Computed values

LAK run on NbTaLi2O6 in Pmm2, #25, +1.2% shear strain between [010] and [001] finished: calculated band gap = 2.55 eV
MACE-MPA-0 (machine-learned potential) run on GaFeBi2O6 in R3, #146 (remark: without LO-TO splitting) finished: top optical phonon = 598 cm-1
PBE+D3(BJ) run on ordered Hf0.5Zr0.5Cl4 in P2, #3 finished: shortest distance from Cl to its first shell of neighbours = 2.310 Å, longest distance from Cl to its first shell of neighbours = 2.679 Å
SevenNet-l3i5+D3(BJ) (machine-learned potential) run on HgCdS2 in P3m1 finished: shear modulus (Hill average) = 12.37 GPa, Young's modulus (Hill average) = 34.63 GPa, elastic constant C11 = 75.09 GPa, elastic constant C12 = 52.46 GPa, elastic constant C13 = 43.98 GPa, elastic constant C33 = 83.89 GPa
PBEsol run on Mn2Pt7Co3Fe2 in P4mm, #99 finished: net moment = 1.51 μB/atom
HSEsol run on ordered W0.5Mo0.5S2 in P-6m2, #187 finished: calculated band gap = 1.39 eV; vs experiment: W0.5Mo0.5S2 (alloy, P63/mmc): band gap = 1.4 eV (photoluminescence at ambient conditions)
PBE+D3(BJ) run on Hf3Zr2S10 in C2/m finished: shortest distance from Zr to its first shell of neighbours = 2.554 Å, longest distance from Zr to its first shell of neighbours = 2.558 Å
LDA run on Au3Co2Fe2 in I4mm, #107, on the lattice of Fe2Co2Ni3 finished: net moment = 1.01 μB/atom
PBE run on SnHfPb2O6 in Fm-3m, #225, at 4.5 GPa finished: calculated band gap = 2.60 eV
r2SCAN run on AlIn2P3 in P3m1, #156 finished: elastic constant C33 = 146.7 GPa, elastic constant C44 = 34.25 GPa, Poisson's ratio (Hill average) = 0.276, Vickers hardness (empirical estimate) = 5.914 GPa, longitudinal speed of sound in a polycrystal = 5.594 km/s, transverse speed of sound in a polycrystal = 3.110 km/s
HSE03 run on ordered PbS0.5Se0.5 in P4/mmm, #123 (remark: doubtful: it includes the strain energy of another functional's geometry) finished: energy relative to the R-3m order = 8.621 meV/atom
PET-OMat-S (machine-learned potential) run on L12 FePd3 finished: energy of formation = -0.11 eV/atom; vs experiment: formation enthalpy = -63.99 kJ/mol (high-temperature direct synthesis calorimetry)
CHGNet 0.3.0 (machine-learned potential) run on Sn6O in P-31m, #162 (remark: without LO-TO splitting) finished: top optical phonon = 123 cm-1
LDA run on AlB5P6 in P-62m, #189 finished: hole mass (harmonic mean over directions) = 0.650 m_e
GW (G₀W₀@PBE) run on 3R-MoSSe in R3m, #160 finished: calculated smallest direct gap = 2.068 eV
PBE+D3(BJ) run on zinc germanium nitride (ZnGeN2) in P-6m2, #187 finished: lowest optical phonon at the zone centre (negative if imaginary) = -221.8 cm⁻¹
PBEsol run on ZrSiC2 in R3m, #160, +0.75% uniaxial strain along [0001] (remark: without LO-TO splitting) finished: top optical phonon = 754 cm-1
GLLB-SC run on HgNCl in P21/c, #14, at 4 GPa finished: mean electron mass = 0.42 m_e
GW (G₀W₀@PBE) run on zinc-blende AlAs in F-43m, +1% biaxial strain in the (001) plane, other dimensions held finished: calculated band gap = 2.06 eV; vs experiment: unstrained AlAs (F-43m): band gap = 2.16 eV (approximate)
PBE+U run on Cr2V2Gd2P5 in Ibam, #72 finished: energy of formation = -0.68 eV/atom
PET-MAD-S 1.6 (machine-learned potential) run on GeSi2 in P-3m1, +2.4% uniaxial strain along [1-100] (remark: without LO-TO splitting) finished: top optical phonon = 488 cm-1
PBEsol run on Mn2BiSbO6 in R3, #146, +2.25% biaxial strain in the (0001) plane, other dimensions held finished: largest spin moment on one atom = 3.666 μB, mean in-plane stress, positive in tension = 6.412 GPa
PBEsol run on NiPdPtFe in P2/m, #10, +1.5% uniaxial strain along [100] finished: net moment = 1.10 μB/atom
PBEsol run on W3MoO12 in Cm (remark: doubtful) finished: mean electron mass = 0.37 m_e